First-principles data

cubic AlP(110) surface, 7.8 Å thick film; PW91; theoretical electronic band gap: 1.5 eV [experimental value: bulk AlP (zincblende, F-43m): band gap = 2.4 eV (indirect)]
InGa5Te5Se, sheet; r²SCAN; theoretical electronic band gap: 1.6 eV
GaAl2P2As(010) surface (Imm2), 11.7 Å thick film; HSE06@PBE; theoretical electronic band gap: 1.7 eV
AlGa2N3 (Imm2); revPBE; theoretical electronic band gap: 2.4 eV [experimental value: AlGa2N3 (alloy, P63mc): band gap = 4.09 eV (film, photoluminescence peak)]
AlScGa2O6 (R3); HSEsol; theoretical electronic band gap: 5.7 eV
MgSnO3 (C2/m); HSE06@PBE; theoretical electronic band gap: 3.4 eV [experimental value: MgSnO3 (phase not stated): optical gap = 3.38 eV (film, direct allowed, spray-deposited from 1:1 Mg:Sn solution, annealed at 500 C, Tauc plot)]
Zn5CdS4Se2 (Cm); PBE0@PBE; theoretical electronic band gap: 3.2 eV
Sn4S5Se3 (Pm); PBE+D3(BJ); theoretical electronic band gap: 0.4 eV [experimental value: SnS1.25Se0.75 (alloy, P-3m1): optical gap = 1.71 eV (300 K, piezoreflectance)]
AlN(10-10) surface, 10.8 Å thick film; HSE06@PBE; theoretical electronic band gap: 3.9 eV [experimental value: bulk AlN (P63mc): band gap = 5.9 eV]
ZrHf2STeSe4 (Cm); HSE03; theoretical electronic band gap: 0.5 eV
AlInSb2(11-20) surface (P3m1), 4.5 Å thick film; HSE06@PBE; theoretical electronic band gap: 2.0 eV
SiO2, thin film exposing the (0001) face, film thickness ~7 Å; r²SCAN; theoretical electronic band gap: 4.1 eV
VNbSe4 (P2/m); vdW-DF-cx; theoretical electronic band gap: 0.0 eV
NbNiO4 (P2/c); r²SCAN (remark: doubtful: the gap is so narrow that the bands may be crossed or inverted); theoretical electronic band gap: 0.1 eV
MoSn2 (P6222), (0001) surface, 4.9 Å film; DFT-LDA; theoretical electronic band gap: 0.0 eV
GeSnO2 (Cm); HSE06@PBE; theoretical electronic band gap: 1.2 eV
BiSbTe3 (P2_1/m), free-standing 2D crystal, 2-layer stack; HSE06@PBE; theoretical electronic band gap: 0.7 eV
Ta2PdS4Se2 (C2/m), free-standing 2D crystal, 2-layer stack; PBE+D3(BJ); theoretical electronic band gap: 0.0 eV
C (R-3m); HSE; theoretical electronic band gap: 0.0 eV [experimental value: C (phase not stated): band gap = 5.47 eV (indirect)]
InAu3O2 (R-3m); GGA-PBEsol; theoretical electronic band gap: 0.0 eV
Ga2InAlO6 (Cm); GGA-PBE; theoretical electronic band gap: 1.7 eV
AlGa3AsN3 (Pm); GGA-PBE; theoretical electronic band gap: 0.0 eV
cubic InN(110) surface, 10.7 Å thick film; HSE; theoretical electronic band gap: 1.0 eV [experimental value: bulk InN (zincblende, F-43m): band gap = 0.61 eV (direct)]
zinc-blende TaC(110) surface, 10.1 Å thick film; DFT-LDA; theoretical electronic band gap: 0.0 eV